When Mg2Ni3P (R-3m) (+0.5% uniaxial strain along [0001]) is calculated with DFT (PBE), the calculated bandgap energy is 0.0 eV.

We ran DFT (PBEsol) on AgCd (Pm-3m) (remark: without LO-TO splitting) and found that its highest Γ-point phonon frequency is 157 cm⁻¹.

When MgGe2SnO5 (P3m1) is calculated with rVV10 (remark: doubtful: the gap is so narrow that the bands may be crossed or inverted), the calculated bandgap energy is 0.0 eV.

Experiment gives HfS3 (monoclinic ZrSe3-type, P21/m) a smallest direct gap of 2.3 eV (nanostructure, UV-vis-NIR absorption). When HfS3 (P21/m) (+4.5% biaxial strain in the (001) plane) is calculated with LDA (VWN), the calculated lowest direct band-gap energy E_dir is 1.042 eV.

We ran PET-OMAD-S (machine-learned potential) on Cd2Mg3S3Se2 (R3m) and found that its Voigt–Reuss–Hill shear modulus is 15.01 GPa, its Young's modulus (Voigt–Reuss–Hill average) is 41.15 GPa, its single-crystal elastic constant C11 is 75.56 GPa, its single-crystal elastic constant C12 is 47.05 GPa, its single-crystal elastic constant C13 is 37.60 GPa and its single-crystal elastic constant C33 is 81.52 GPa.

We ran PET-OMat-S+D3(BJ) (machine-learned potential) on ordered WSe1.5Te0.5 (P-6m2) (P3m1 order with 15% unlike pairs) and found that its volume is 21 Å^3/atom.

When Ga3P2As (I-4m2) is calculated with revPBE, the volume is 23 Å^3/atom.

When LiNa2CuSe2 (P-6m2) (+1% biaxial strain in the (0001) plane) is calculated with DFT (PBEsol), the energy relative to the unstrained structure is 1.395 meV per atom and the half-trace of the in-plane stress tensor (compression negative) is 1.161 GPa.

When Cu3TaSe3S (R3m) (+1% biaxial strain in the (11-20) plane) is calculated with DFT (PBEsol), the energy relative to the unstrained structure is 0.915 meV per atom and the half-trace of the in-plane stress tensor (compression negative) is 0.779 GPa.

Experimentally, SrSe (Fm-3m) has an optical gap of 3.73 eV (NaCl type, 300 K, absorption edge). When B1 SrSe is calculated with DFT (LDA), the calculated bandgap energy is 1.9 eV.

When ordered HfS0.5Se1.5 (P3m1) is calculated with PBE+D3(BJ) (remark: without LO-TO splitting), the highest Γ-point phonon frequency is 301 cm⁻¹.

We ran PET-MAD-S 1.6 (machine-learned potential) on CaZn2N2 (P-3m1) and found that its volume is 12 Å^3/atom.

When La2ScAlO6 (I4/m) (+3% biaxial strain in the (001) plane, other dimensions held) is calculated with DFT (r2SCAN), the effective mass of electrons is 0.75 mₑ.

Experimentally, unstrained Ba3Al2Si2 (Immm) has a volume of 29.86 Å³/atom (diffraction). We ran PET-OMAD-S (machine-learned potential) on Ba3Al2Si2 (Immm) (-3% biaxial strain in the (100) plane) and found that its volume is 29 Å^3/atom.

We ran mBJ on YNbO4 (Cmmm) and found that its effective mass of electrons is 1.01 mₑ.

When a freestanding sheet of SnBiSbTe4 (-1.5% biaxial strain in its plane) is calculated with WC, the directional harmonic mean hole mass ⟨1/mh*⟩⁻¹ is 0.153 mₑ, the energy relative to the unstrained structure is 3.480 meV per atom and the avg. in-plane σ2D (tension > 0) is -1.618 N/m.